DFT results

Task: estimate the DFT (PBEsol) result for NiPt2Co (P2/m) (under biaxial strain of -1.2% in the (001) plane) (remark: without LO-TO splitting).
Answer: highest-frequency Γ mode without LO–TO splitting 270 cm⁻¹

Task: estimate the DFT (PBEsol) result for AlB2PAs2 (Imm2).
Answer: longitudinal sound speed in the polycrystalline material 7.478 km s⁻¹, polycrystalline shear wave velocity 4.515 km s⁻¹ and elastic Debye temperature θ_D 593.9 K

Task: estimate the DFT (PBEsol) result for WTi (P4/nmm).
Answer: frequency of the lowest Γ-point optical mode (negative values denote imaginary frequencies) 126.5 cm⁻¹

Task: estimate the DFT (PBEsol) result for BaNiO3 (barium nickel trioxide) (P63mc) (remark: without LO-TO splitting).
Answer: highest-frequency Γ mode without LO–TO splitting 641 cm⁻¹

Q: What does hybrid DFT (HSE06) give for Ni4SnZr (F-43m) (at 2.5 GPa)?
A: The electronic density of states near the Fermi level (within about 0.2 eV) is 0.715 states/eV per atom.

Task: estimate the hybrid DFT (HSE06) result for InNaSe2 (I-42d).
Answer: calculated energy gap 2.38 eV

Task: estimate the DFT (LDA) result for wurtzite aluminium nitride (under biaxial strain of -0.75% in the (11-20) plane).
Answer: energy difference ΔE with respect to the unstrained lattice 1.706 meV per atom and mean in-plane stress σ_∥ (positive = tensile) -3.081 GPa

Q: What does SCAN give for zinc-blende HgSe (F-43m) (-1% biaxial strain in the (110) plane)?
A: The energy difference ΔE with respect to the unstrained lattice is 1.350 meV per atom and the mean in-plane stress σ_∥ (positive = tensile) is -0.735 GPa.

Task: estimate the PBEsol+DMFT result for PdScSi (P-62m).
Answer: calculated energy gap 0.00 eV
As measured, PdScSi (Pnma) has a band gap of 0 eV (a metal, no gap).

Task: estimate the HISS result for Al5PtZn (P4/mmm) (in the MgPtAl5 lattice) (remark: doubtful: the k-mesh, or the interpolation on it, may be too coarse).
Answer: electronic density of states near the Fermi level (within about 0.2 eV) 0.393 states/eV per atom

Q: What does DFT (PBEsol) give for Ba3In4O9 (R3) (remark: doubtful)?
A: The orientationally averaged effective hole mass (harmonic average) is 1.653 m_0.

Q: What does DFT (PBEsol) give for AlIn2ScN4 (Cmmm) (at 4.5 GPa)?
A: The atomic volume is 11.0 Å^3/atom.

Q: What does DFT (r2SCAN) give for ZnMg4Se5 (R-3m)?
A: The orientationally averaged effective hole mass (harmonic average) is 0.624 m_0.

Task: estimate the N12 result for In4GaAs3Sb2 (R3m) (at 1.5 GPa).
Answer: atomic volume 28.8 Å^3/atom

Q: What does PET-OMat-S (machine-learned potential) give for Ga3Al3Ru2Mn4 (I4/mmm) (remark: doubtful: the cell and its end members may not have kept one structure)?
A: The ΔE_mix vs. P4/mmm Mn2RuAl3 and P4/mmm Mn2RuGa3 is 6.365 meV per atom.

Q: What does DFT (PBEsol) give for Al2Ga2CdZn3Ca2 (C2)?
A: The longitudinal sound speed in the polycrystalline material is 4.634 km s⁻¹, the polycrystalline shear wave velocity is 2.553 km s⁻¹ and the elastic Debye temperature θ_D is 315.4 K.

Task: estimate the DFT (r2SCAN) result for AgBaBr3 (C2/m).
Answer: electron effective mass m* 0.35 m_0

Task: estimate the MS-PBEl result for A15 V3Si (Pm-3n) (-2% uniaxial strain along [110]).
Answer: atomic volume 12.8 Å^3/atom
In the lab, unstrained V3Si (Pm-3n) shows a volume of 13.15 Å³/atom (diffraction).

Task: estimate the PET-MAD-S 1.6+D3(BJ) (machine-learned potential) result for Cs2MgBrClI2 (Immm).
Answer: E_form -2.03 eV atom⁻¹

Q: What does rev-vdW-DF2 give for Sn2Cd2SeTe3 (R3m) (in the Pb2Sn2SeTe3 lattice) (remark: doubtful: the cells may differ in a second way, such as a distortion that only some of them made, so their differences needn't come from the stated change)?
A: The electronic density of states near the Fermi level (within about 0.2 eV) is 0.061 states/eV per atom.

Task: estimate the M05-2X result for BaB2SiS6 (P1).
Answer: calculated energy gap 6.14 eV

Q: What does PET-OMat-S (machine-learned potential) give for PtNi3 (R-3m) (+3% shear strain between [1-100] and [0001]) (remark: without LO-TO splitting)?
A: The highest-frequency Γ mode without LO–TO splitting is 282 cm⁻¹.

Task: estimate the HSE12s result for CuAgCs2Te2 (Amm2).
Answer: calculated energy gap 1.40 eV

Q: What does rVV10 give for Pt2Se3Te (P3m1) (-1% strain applied along the [1-100] axis)?
A: The atomic volume is 22.8 Å^3/atom.